Q: What does PBE give for Sr5Sb3Cl in P63/mcm?
A: The net moment is 0.00 μB per atom.

Q: What does r2SCAN give for EuGeSi in P-3m1?
A: The energy of formation is -0.57 eV per atom.

Task: estimate the HSE06 result for Li3TlF6 in R3.
Answer: calculated band gap 5.24 eV

Experimentally, BiNiO(AsO4) (P-1) has a volume of 12.98 Å³/atom (diffraction).
Task: estimate the r²SCAN+U result for BiNiO(AsO4) in P-1.
Answer: volume 13.1 Å³ per atom